DFT results

We ran DFT (LDA) on ZrTaN$_2$ (P-6m2) (remark: without LO-TO splitting) and found that its top zone-centre optical mode is 678 cm⁻¹.

When Ca$_3$GeAs (Pm-3m) is calculated with DFT-PBE (remark: without LO-TO splitting), the top zone-centre optical mode is 304 cm⁻¹.

When Li$_2$ThN$_2$ (P-3) (at a pressure of 3 GPa) is calculated with DFT-PBEsol (remark: without LO-TO splitting), the top zone-centre optical mode is 576 cm⁻¹.

When HfZrO$_4$ (P2$_1$/m) is calculated with DFT-PBE (remark: without LO-TO splitting), the top zone-centre optical mode is 668 cm⁻¹.

When PbHgS$_2$ (P3m1) is calculated with MACE-MPA-0 (machine-learned potential) (remark: without LO-TO splitting), the top zone-centre optical mode is 228 cm⁻¹.

When SrPd$_5$ (P6/mmm) is calculated with DFT-PBE (remark: without LO-TO splitting), the top zone-centre optical mode is 236 cm⁻¹.

When Pb$_2$SeTe (R-3m) (at a pressure of 2 GPa) is calculated with GFN1-xTB (tight binding) (remark: without LO-TO splitting), the top zone-centre optical mode is 171 cm⁻¹.

When Sc$_4$InBP$_6$ (P3m1) is calculated with PET-OMat-S (machine-learned potential) (remark: without LO-TO splitting), the top zone-centre optical mode is 664 cm⁻¹.

In the lab, unstrained CaO (Fm-3m) shows a highest zone-centre phonon of 311 cm⁻¹. When rock-salt CaO (Fm-3m) (biaxially strained by +3% in the (001) plane, cell otherwise fixed) is calculated with r²SCAN+D3(BJ)-ATM (remark: without LO-TO splitting), the top zone-centre optical mode is 296 cm⁻¹.

We ran DFT (r2SCAN) on ThPt$_2$Si$_2$ (P4/nmm) (biaxially strained by -3% in the (001) plane, cell otherwise fixed) (remark: without LO-TO splitting) and found that its top zone-centre optical mode is 416 cm⁻¹.

We ran SevenNet-l3i5 (machine-learned potential) on MnFe2Pd4Co5 (Pmm2) (remark: without LO-TO splitting) and found that its top zone-centre optical mode is 310 cm⁻¹.

When a freestanding sheet of SnPtSe$_2$S$_2$ (biaxial in-plane strain ε = +4.5%) is calculated with DFT-PBEsol (remark: without LO-TO splitting), the top zone-centre optical mode is 311 cm⁻¹.

Experimentally, SiS2 (bulk chain structure of edge-sharing tetrahedra, Ibam) has a highest zone-centre phonon of 630 cm⁻¹ (Raman). When tetragonal SiS2 (I-42d) is calculated with SevenNet-l3i5 (machine-learned potential) (remark: without LO-TO splitting), the top zone-centre optical mode is 504 cm⁻¹.

When δ-WN (P-6m2) is calculated with DFT-PBEsol (remark: without LO-TO splitting), the top zone-centre optical mode is 483 cm⁻¹.

We ran MACE-MPA-0 (machine-learned potential) on LiNbSO (Pmm2) (remark: without LO-TO splitting) and found that its top zone-centre optical mode is 414 cm⁻¹.

We ran SevenNet-l3i5 (machine-learned potential) on Ba2AgSb (Fm-3m) (+1.5% biaxial strain in the (001) plane) (remark: without LO-TO splitting) and found that its top zone-centre optical mode is 73 cm⁻¹.

In the lab, CsCl (Pm-3m) shows a highest zone-centre phonon of 101 cm⁻¹ (film, far-infrared transmission). We ran PET-OMAD-S (machine-learned potential) on CsCl (Pm-3m) (biaxial ε$_∥$ = -4.5%, (110) plane) (remark: without LO-TO splitting) and found that its top zone-centre optical mode is 136 cm⁻¹.

When InAlN$_2$ (P3m1) is calculated with DFT (LDA) (remark: without LO-TO splitting), the top zone-centre optical mode is 722 cm⁻¹.

When a freestanding sheet of BiSbSe$_2$Te (biaxial in-plane strain ε = +2%) is calculated with DFT-PBEsol (remark: without LO-TO splitting), the top zone-centre optical mode is 178 cm⁻¹.

We ran SevenNet-0 (machine-learned potential) on InGaN$_2$ (P-4m2) (biaxial ε$_∥$ = -3%, (001) plane) (remark: without LO-TO splitting) and found that its top zone-centre optical mode is 615 cm⁻¹.

Experiment gives ZrC (Fm-3m) a zone-centre TO phonon of 13 THz (zone-centre optical mode, TO and LO not distinguished). When rock-salt ZrC (Fm-3m) is calculated with SevenNet-l3i5 (machine-learned potential) (remark: without LO-TO splitting), the top zone-centre optical mode is 295 cm⁻¹.

We ran DFT-PBEsol on B1 LaAs (+1.5% uniaxial strain parallel to [110]) (remark: without LO-TO splitting) and found that its top zone-centre optical mode is 133 cm⁻¹.

When Ta2N2PI (Pc) is calculated with PET-OMAD-S (machine-learned potential) (remark: without LO-TO splitting), the top zone-centre optical mode is 736 cm⁻¹.

When LaBiIn$_2$O$_6$ (R32) is calculated with DFT (r2SCAN) (remark: without LO-TO splitting), the top zone-centre optical mode is 641 cm⁻¹.